Simulation summary

Q: What does PET-OMat-S (machine-learned potential) give for YMg5Pd3Zn3 (Imm2) (remark: without LO-TO splitting)?
A: The highest phonon wavenumber at q = 0 (without LO–TO splitting) is 260 cm⁻¹.

Task: estimate the DFT-PBEsol result for La4Pd3O8 (I4/mmm) (under biaxial strain of +0.8% in the (001) plane) (remark: without LO-TO splitting).
Answer: highest phonon wavenumber at q = 0 (without LO–TO splitting) 571 cm⁻¹

Q: What does DFT-r2SCAN give for TaW2Mo (Immm) (at 16 GPa) (remark: without LO-TO splitting)?
A: The highest phonon wavenumber at q = 0 (without LO–TO splitting) is 277 cm⁻¹.

Task: estimate the DFT-r2SCAN result for Ba2TlTaO6 (Fm-3m) (remark: without LO-TO splitting).
Answer: highest phonon wavenumber at q = 0 (without LO–TO splitting) 807 cm⁻¹

Task: estimate the DFT-r2SCAN result for Pb3Sn2S2Se3 (R3m) (under biaxial strain of -1% in the (11-20) plane) (remark: without LO-TO splitting).
Answer: highest phonon wavenumber at q = 0 (without LO–TO splitting) 224 cm⁻¹

Task: estimate the DFT-PBEsol result for YAu2Ge2 (I4/mmm) (at 6 GPa) (remark: without LO-TO splitting).
Answer: highest phonon wavenumber at q = 0 (without LO–TO splitting) 318 cm⁻¹

Task: estimate the BEEF-vdW result for In4NAs2Sb (I-4) (remark: without LO-TO splitting).
Answer: highest phonon wavenumber at q = 0 (without LO–TO splitting) 417 cm⁻¹

Task: estimate the rVV10 result for HfSnSe2Te2 (C2/m) (+2% biaxial strain in the (100) plane) (remark: without LO-TO splitting).
Answer: highest phonon wavenumber at q = 0 (without LO–TO splitting) 173 cm⁻¹

Q: What does PET-MAD-S 1.6 (machine-learned potential) give for CdZn2Ga (P4/mmm) (remark: without LO-TO splitting)?
A: The highest phonon wavenumber at q = 0 (without LO–TO splitting) is 223 cm⁻¹.

Task: estimate the PET-MAD-S 1.6+D3(BJ) (machine-learned potential) result for SeAt (P-1) (remark: doubtful: it relaxed to a cell whose proportions differ from the given one's by over 8%; without LO-TO splitting).
Answer: highest phonon wavenumber at q = 0 (without LO–TO splitting) 253 cm⁻¹

Q: What does DFT-PBEsol give for Fe2Co2Al (R-3m) (remark: without LO-TO splitting)?
A: The highest phonon wavenumber at q = 0 (without LO–TO splitting) is 365 cm⁻¹.

Q: What does optB88-vdW give for VNb2 (I4/mmm) (remark: without LO-TO splitting)?
A: The highest phonon wavenumber at q = 0 (without LO–TO splitting) is 202 cm⁻¹.

Q: What does MACE-MPA-0 (machine-learned potential) give for Ti3VCN (Imm2) (remark: without LO-TO splitting)?
A: The highest phonon wavenumber at q = 0 (without LO–TO splitting) is 624 cm⁻¹.

Q: What does DFT-PBEsol give for CaInVF6 (P312) (remark: without LO-TO splitting)?
A: The highest phonon wavenumber at q = 0 (without LO–TO splitting) is 491 cm⁻¹.

Task: estimate the PET-OMAD-S (machine-learned potential) result for ordered Mg0.5Hg0.5S (P3m1) (under uniaxial strain of +1.5% in the [1-100] direction) (remark: without LO-TO splitting).
Answer: highest phonon wavenumber at q = 0 (without LO–TO splitting) 345 cm⁻¹

Experimentally, NO2 (Im-3) has a highest zone-centre phonon of 1724 cm⁻¹ (Raman).
Task: estimate the DFT (LDA) result for NO2 (P-1) (remark: without LO-TO splitting).
Answer: highest phonon wavenumber at q = 0 (without LO–TO splitting) 1773 cm⁻¹

Task: estimate the BEEF-vdW result for PbCdSn2Te4 (P2/m) (remark: without LO-TO splitting).
Answer: highest phonon wavenumber at q = 0 (without LO–TO splitting) 108 cm⁻¹

Task: estimate the DFT-PBEsol result for AuGa5Te8 (P-42m) (remark: without LO-TO splitting).
Answer: highest phonon wavenumber at q = 0 (without LO–TO splitting) 230 cm⁻¹

Q: What does MACE-MPA-0 (machine-learned potential) give for LaLuTa2O8 (C2) (remark: without LO-TO splitting)?
A: The highest phonon wavenumber at q = 0 (without LO–TO splitting) is 785 cm⁻¹.

Task: estimate the DFT-PBEsol result for Ag2TiF6 (P-31m) (remark: without LO-TO splitting).
Answer: highest phonon wavenumber at q = 0 (without LO–TO splitting) 580 cm⁻¹

Q: What does DFT-PBEsol give for ScInN2 (R3m) (-1.5% biaxial strain in the (0001) plane) (remark: without LO-TO splitting)?
A: The highest phonon wavenumber at q = 0 (without LO–TO splitting) is 597 cm⁻¹.

Task: estimate the DFT-r2SCAN result for Sr4S3O (C2/m) (remark: without LO-TO splitting).
Answer: highest phonon wavenumber at q = 0 (without LO–TO splitting) 310 cm⁻¹

Task: estimate the r2SCAN+D3(BJ) result for AlS (Fmm2) (remark: without LO-TO splitting).
Answer: highest phonon wavenumber at q = 0 (without LO–TO splitting) 505 cm⁻¹

Q: What does PET-MAD-S 1.6 (machine-learned potential) give for stannite Cu2ZnGeTe4 (under uniaxial strain of +0.75% in the [100] direction) (remark: without LO-TO splitting)?
A: The highest phonon wavenumber at q = 0 (without LO–TO splitting) is 218 cm⁻¹.

Q: What does DFT-r2SCAN give for BaSe3 (P-42_1m) (remark: without LO-TO splitting)?
A: The highest phonon wavenumber at q = 0 (without LO–TO splitting) is 254 cm⁻¹.

Q: What does DFT-HSE06 give for CaAuZn2 (R3m) (remark: without LO-TO splitting)?
A: The highest phonon wavenumber at q = 0 (without LO–TO splitting) is 192 cm⁻¹.

Q: What does DFT-PBEsol give for ordered In0.5Ga0.5N (R-3m) (under biaxial strain of -0.8% in the (10-10) plane) (remark: without LO-TO splitting)?
A: The highest phonon wavenumber at q = 0 (without LO–TO splitting) is 574 cm⁻¹.

Q: What does SevenNet-0 (machine-learned potential) give for SrTiGe (P4/nmm) (remark: doubtful: it relaxed to a cell whose proportions differ from the given one's by over 8%; without LO-TO splitting)?
A: The highest phonon wavenumber at q = 0 (without LO–TO splitting) is 244 cm⁻¹.

Q: What does DFT-PBEsol give for Ba3Bi2 (R-3) (remark: without LO-TO splitting)?
A: The highest phonon wavenumber at q = 0 (without LO–TO splitting) is 104 cm⁻¹.

Q: What does PET-OMAD-S (machine-learned potential) give for InGa4Sb5 (R3m) (at 1.5 GPa) (remark: without LO-TO splitting)?
A: The highest phonon wavenumber at q = 0 (without LO–TO splitting) is 221 cm⁻¹.

Task: estimate the DFT-r2SCAN result for KC2S2 (I4/mmm) (remark: without LO-TO splitting).
Answer: highest phonon wavenumber at q = 0 (without LO–TO splitting) 1474 cm⁻¹

Q: What does PET-OMAD-S (machine-learned potential) give for Cs2CoS2F (P-3m1) (remark: without LO-TO splitting)?
A: The highest phonon wavenumber at q = 0 (without LO–TO splitting) is 326 cm⁻¹.